Ta3WCN3 (space group Pm)
functional: GGA-PBEsol
remark: without LO-TO splitting
maximum zone-center phonon frequency (no LO-TO splitting): 716 cm^-1

ZnHfO3 (space group R3c), in the ZnGeO3 lattice
functional: GGA-PBEsol
remark: without LO-TO splitting
maximum zone-center phonon frequency (no LO-TO splitting): 862 cm^-1

Sc2S3 (space group C2/m)
functional: DFT-LDA
remark: without LO-TO splitting
maximum zone-center phonon frequency (no LO-TO splitting): 386 cm^-1

MgSO4 (space group I41/amd)
functional: PET-OMAD-S (machine-learned potential)
remark: without LO-TO splitting
maximum zone-center phonon frequency (no LO-TO splitting): 1148 cm^-1
measured: MgSO4 (Pnma): highest zone-centre phonon = 1256 cm⁻¹ (powder, Raman spectroscopy)

SrMgCu2Zn2 (space group P-3m1), on the lattice of SrMgAu2Zn2
functional: r²SCAN
remark: without LO-TO splitting
maximum zone-center phonon frequency (no LO-TO splitting): 222 cm^-1

SrCdBiF (space group P4/nmm), +1% strain applied along the [110] axis
functional: r²SCAN
remark: without LO-TO splitting
maximum zone-center phonon frequency (no LO-TO splitting): 222 cm^-1

LiSrN (space group P42/mmc)
functional: GGA-PBEsol
remark: without LO-TO splitting
maximum zone-center phonon frequency (no LO-TO splitting): 626 cm^-1

H2SO4 (space group C2/c), under 1.5 GPa pressure
functional: PET-OMAD-S+D3(BJ) (machine-learned potential)
remark: without LO-TO splitting
maximum zone-center phonon frequency (no LO-TO splitting): 2680 cm^-1

CoAlGe (space group P4/nmm)
functional: r²SCAN
remark: without LO-TO splitting
maximum zone-center phonon frequency (no LO-TO splitting): 370 cm^-1

YNiB2 (space group Amm2)
functional: GGA-PBEsol
remark: without LO-TO splitting
maximum zone-center phonon frequency (no LO-TO splitting): 1010 cm^-1

TiIn3 (space group I4/mmm)
functional: r²SCAN
remark: without LO-TO splitting
maximum zone-center phonon frequency (no LO-TO splitting): 196 cm^-1

Hf2ZrGa3Al6 (space group Fmmm), (001)-plane biaxial strain: -0.8%
functional: GGA-PBEsol
remark: without LO-TO splitting
maximum zone-center phonon frequency (no LO-TO splitting): 353 cm^-1

rocksalt TlBr
functional: GGA-PBEsol
remark: without LO-TO splitting
maximum zone-center phonon frequency (no LO-TO splitting): 60 cm^-1
measured: TlBr (Pm-3m): zone-centre TO phonon = 43 cm⁻¹ (infrared reflectivity oscillator fit)

HgB2C8N8 (space group P-3m1), (0001)-plane biaxial strain: -3%
functional: r2SCAN+D3(BJ)
remark: without LO-TO splitting
maximum zone-center phonon frequency (no LO-TO splitting): 2348 cm^-1

InGa2NAs2 (space group Cm)
functional: PET-OMat-S (machine-learned potential)
remark: without LO-TO splitting
maximum zone-center phonon frequency (no LO-TO splitting): 524 cm^-1

TiSn3Se8 (space group P2/m), +3.6% strain applied along the [100] axis
functional: rVV10
remark: without LO-TO splitting
maximum zone-center phonon frequency (no LO-TO splitting): 238 cm^-1

ordered ZnS0.5Te0.5 (space group P3m1), +1% strain applied along the [11-20] axis
functional: GGA-PBEsol
remark: without LO-TO splitting
maximum zone-center phonon frequency (no LO-TO splitting): 323 cm^-1

ordered InAs0.8Sb0.2 (space group R3m), under 2 GPa pressure
functional: r²SCAN
remark: without LO-TO splitting
maximum zone-center phonon frequency (no LO-TO splitting): 232 cm^-1

Ag2SnPbBr6 (space group Cm), -1% biaxial strain in the (001) plane
functional: r²SCAN
remark: without LO-TO splitting
maximum zone-center phonon frequency (no LO-TO splitting): 155 cm^-1

PbTe (space group P63/mmc), -0.8% strain applied along the [11-20] axis
functional: SevenNet-l3i5 (machine-learned potential)
remark: without LO-TO splitting
maximum zone-center phonon frequency (no LO-TO splitting): 97 cm^-1
measured: unstrained PbTe (Fm-3m): highest zone-centre phonon = 31.69 cm⁻¹ (300 K, zone-centre TO phonon)

Hf2SnSe6 (space group P-3m1)
functional: PET-MAD-S 1.6+D3(BJ) (machine-learned potential)
remark: without LO-TO splitting
maximum zone-center phonon frequency (no LO-TO splitting): 267 cm^-1

Mg2LaZn2 (space group I4/mmm), (110)-plane biaxial strain: -2%
functional: GGA-PBEsol
remark: without LO-TO splitting
maximum zone-center phonon frequency (no LO-TO splitting): 291 cm^-1

SrLi2GeS2Se2 (space group C2)
functional: GGA-PBEsol
remark: without LO-TO splitting
maximum zone-center phonon frequency (no LO-TO splitting): 382 cm^-1

NaBGeO4 (space group I-4)
functional: GGA-PBEsol
remark: without LO-TO splitting
maximum zone-center phonon frequency (no LO-TO splitting): 929 cm^-1

scheelite-type ScVO4 (space group I41/a), +1.5% biaxial strain in the (001) plane
functional: r²SCAN
remark: without LO-TO splitting
maximum zone-center phonon frequency (no LO-TO splitting): 824 cm^-1
measured: unstrained ScVO4 (I41/a): highest zone-centre phonon = 826.1 cm⁻¹ (powder, Raman)

chalcopyrite AgInS2 (space group I-42d)
functional: PET-OMAD-S (machine-learned potential)
remark: without LO-TO splitting
maximum zone-center phonon frequency (no LO-TO splitting): 311 cm^-1

SrPbSO6 (space group P312), in the CaPbSO6 lattice
functional: r²SCAN
remark: without LO-TO splitting
maximum zone-center phonon frequency (no LO-TO splitting): 761 cm^-1

Mo2GaC MAX phase (space group P63/mmc), under biaxial strain of +2% in the (0001) plane, other dimensions fixed
functional: GGA-PBEsol
remark: without LO-TO splitting
maximum zone-center phonon frequency (no LO-TO splitting): 593 cm^-1

Rh2CuGe (space group Fm-3m)
functional: r²SCAN
remark: without LO-TO splitting
maximum zone-center phonon frequency (no LO-TO splitting): 228 cm^-1

Pd5Sn (space group C2), on the lattice of Ag5Sn
functional: PET-OMAD-S (machine-learned potential)
remark: without LO-TO splitting
maximum zone-center phonon frequency (no LO-TO splitting): 136 cm^-1

Ca2PtAu (space group Fm-3m)
functional: PET-OMAD-S (machine-learned potential)
remark: without LO-TO splitting
maximum zone-center phonon frequency (no LO-TO splitting): 218 cm^-1

TaRu2Ag (space group I-4m2)
functional: MACE-MPA-0 (machine-learned potential)
remark: without LO-TO splitting
maximum zone-center phonon frequency (no LO-TO splitting): 195 cm^-1